{"compound": "CsCl-type TlI", "space_group": "Pm-3m", "method": "rev-vdW-DF2", "average volume per atom [Å³ per atom]": 37.2, "experiment": "volume 36.99 Å³/atom (diffraction)"}